Simulation summary

With DFT-HSE06, we obtain for Hg2PbTe3 (P-3m1) (at 2 GPa) a calculated band gap of 0.00 eV. Calculations on Sb4Zr5 (P63/mcm) ((11-20)-plane biaxial strain: -3%, cell clamped out of plane) with rSCAN yield a calculated band gap of 0.00 eV. Calculations on rhombohedral cadmium metastannate (+2% [11-20] uniaxial strain, lateral dimensions fixed) with DFT (LDA) yield a calculated band gap of 0.81 eV. When unstrained CdSnO3 (ilmenite, R-3) is measured, the band gap is 3.07 eV. Calculations on Pt3SSe2Te3 (P3m1) with BEEF-vdW yield a calculated band gap of 0.00 eV. With HSE06+D3, we obtain for GaIn7Se5Te3 (P3m1) (+1.5% biaxial strain parallel to (0001)) a calculated band gap of 0.50 eV. Calculations on Rh2Co3 (I4/mmm) with vdW-DF-cx yield a calculated band gap of 0.00 eV. Calculations on Cd2Zn2Hg2S3Se3 (P1) (P1 order with 75% unlike pairs) with vdW-DF-cx yield a calculated band gap of 0.54 eV. With WC, we obtain for AgCuIn2Se4 (I-42m) a calculated band gap of 0.00 eV. When AgCuIn2Se4 (alloy, I-42d) is measured, the band gap is 1.09 eV (film, 300 K, optical transmission). Calculations on AsAuCs5P (R3m) with MGGAC yield a calculated band gap of 1.29 eV. Calculations on As2Ba3BiNa3 (P-62m) (at 3 GPa) with DFT-HSE06 yield a calculated band gap of 1.36 eV. With GFN1-xTB (tight binding), we obtain for C4MoSi3 (Pmm2) (atomic ordering with Pmm2 symmetry) a calculated band gap of 0.00 eV. With r2SCAN+D4, we obtain for Ca3In2O6 (I4/mmm) a calculated band gap of 1.57 eV.